* TiNi (space group Pnma): r2SCAN atomic volume 13.4 Å³/atom; vs experiment: TiNi (P21/m): volume 13.64 Å³/atom (diffraction)
* cubic NbAgNi4 (space group F-43m, no. 216): HSEsol atomic volume 12.0 Å³/atom